DFT results

defect chalcopyrite cadmium gallium telluride (No. 82)
functional: MACE-MPA-0 (machine-learned potential)
volume per atom: 33.8 A^3/atom
experimental value: volume 31.32 Å³/atom (diffraction)